- monoclinic Hg2Mg6Cd2S8TeSe (No. 6): r²SCANh calculated E_g 1.53 eV
- Al2O3, (0001) film, about 9 Å thick, with Sc for the outermost Al: PBEsol calculated E_g 1.92 eV
- Cd2SnO4 (Pbam), (010) surface, 5.0 Å film: LDA calculated E_g 0.90 eV
- (11-20) rhombohedral K2ClI surface (No. 166), 11.4 Å slab: SCAN calculated E_g 4.45 eV
- Hf4AlGa (I422): PBE calculated E_g 0.00 eV
- ScSb, (001) film, about 12 Å thick, with Y for the outermost Sc: PW91 calculated E_g 0.00 eV
- (11-20) rhombohedral BiRh2Zr2Sb surface (No. 160), 9.0 Å slab: PBE calculated E_g 0.22 eV
- (001) baddeleyite-type TaNO surface, 10.2 Å slab: PBE0@PBE calculated E_g 3.76 eV [measured: bulk TaNO (P21/c): band gap = 2.5 eV (approximate value)]
- (10-11) AlB2-type molybdenum diboride surface, 4.1 Å slab: PBEsol calculated E_g 0.00 eV [measured: bulk MoB2 (hexagonal, P6/mmm): band gap = 0 eV (metallic, no gap)]
- KNO3 (R3m): PBE0@PBE calculated E_g 5.96 eV
- orthorhombic AlNi2Sb (No. 25): PBE calculated E_g 0.00 eV
- monoclinic RbCs3O4 (No. 5): PBEsol calculated E_g 1.72 eV
- Sb2SeTe2 (Pm), sheet, 2 layers: PBE+D3(BJ) calculated E_g 0.38 eV [measured: bulk Sb2SeTe2 (alloy, R-3m): band gap = 0.24 eV (300 K, infrared transmission)]
- tetragonal SnSiGe2 (No. 115): MS2 calculated E_g 0.40 eV
- monoclinic GaAl2Sc3N6 (No. 12): PBE calculated E_g 0.76 eV
- monoclinic SnVSSe3 (No. 8), isolated sheet, 1 monolayer: PBE+D3(BJ) calculated E_g 0.00 eV